Computed values

HSE03 run on AgBC4P4 (space group P-43m) finished: E_onset (α = 10 μm⁻¹) = 3.925 eV, R(589 nm) = 12.98 %, n(589 nm) = 2.126, imaginary refractive index (589 nm) = 0.000, n(193 nm) = 1.010, imaginary refractive index (193 nm) = 1.357
rVV10 run on hafnium(IV) chloride (HfCl4) (space group P2/c) finished: average electron effective mass = 2.36 m0
rVV10 run on C8H16N2O8S2 (space group P-1) (remark: doubtful: the cell isn't fully relaxed) finished: calculated smallest direct gap = 3.141 eV
PET-OMat-S (machine-learned potential) run on Y2ZrCu6 (space group P6/mmm) finished: formation energy per atom = -0.18 eV/atom
DFT (r2SCAN) run on Ir8Ni3 (space group C2/m), at 2.5 GPa finished: D(E) averaged from about 0.4 eV below to about 0.4 eV above E_F = 1.138 states/eV per atom
HSE12s run on La4Pt3Au (space group Pmm2) finished: D(E) averaged from about 0.2 eV below to about 0.2 eV above E_F = 0.630 states/eV per atom
DFT (r2SCAN) run on Tl2HgSnS4 (space group C2) finished: formation energy per atom = -0.43 eV/atom
DFT (r2SCAN) run on SnGe3 (space group P3m1) finished: formation energy per atom = 0.10 eV/atom
hybrid DFT (HSE06) run on BiAlO3 (space group P2_1/m) finished: bulk modulus K = 72 GPa
hybrid DFT (HSE06) run on Nb3WCo2Si4 (space group C2) finished: D(E) averaged from about 0.2 eV below to about 0.2 eV above E_F = 0.355 states/eV per atom
r²SCAN+D3(BJ) run on C20H14N2S6 (space group P2_1/c), at a pressure of 1.5 GPa finished: lattice parameter a = 11.79 Å, b lattice parameter = 4.476 Å, c lattice constant = 17.63 Å, density = 1.762 g/cm³, nearest-neighbor distance averaged over all atoms = 1.237 Å, min. H–1NN distance = 1.081 Å [expt.: C20H14N2S6 (P21/c): a = 11.984, b = 4.793, c = 18.29 Å (single crystal, 271 K, single-crystal X-ray diffraction, on the paper's own axes)]
TM run on Zn3FeS4 (space group I-42m) (remark: doubtful: it includes the strain energy of another functional's geometry) finished: formation energy per atom = -0.59 eV/atom